## Pb2 Se3 Zn1 in P3m1
PBEsol results
calculated direct gap Eg,dir: 1.261 eV

## GeSSe, sheet
PBE results
remark: doubtful: the gap is so narrow that the bands may be crossed or inverted
calculated direct gap Eg,dir: 0.274 eV

## Hf2 O9 Sn1 Sr3 in P4/mmm
TPSS results
calculated direct gap Eg,dir: 3.406 eV

## ZnWO4 in F-43m
HSE06@PBE results
calculated direct gap Eg,dir: 6.690 eV

## B4 N3 P1 in Cm, under biaxial strain of +0.75% in the (001) plane
HSE06@PBE results
calculated direct gap Eg,dir: 3.042 eV

## Rb4 Se4 Ti1 in P4̄3m
HSE06 results
calculated direct gap Eg,dir: 3.280 eV

## CuPt-ordered InGaP₂ in R3m, under biaxial strain of +2% in the (0001) plane
GW (G₀W₀@PBEsol) results
calculated direct gap Eg,dir: 0.866 eV
measured: unstrained Ga0.5In0.5P (CuPt-ordered, R3m): band gap 1.85 eV (298 K, ordered alloy, smallest gap observed)

## cubic AlN in F4̄3m, under biaxial strain of +2.25% in the (111) plane
PBE results
calculated direct gap Eg,dir: 3.503 eV
measured: AlN (F-43m): smallest direct gap 5.93 eV (film, spectroscopic ellipsometry)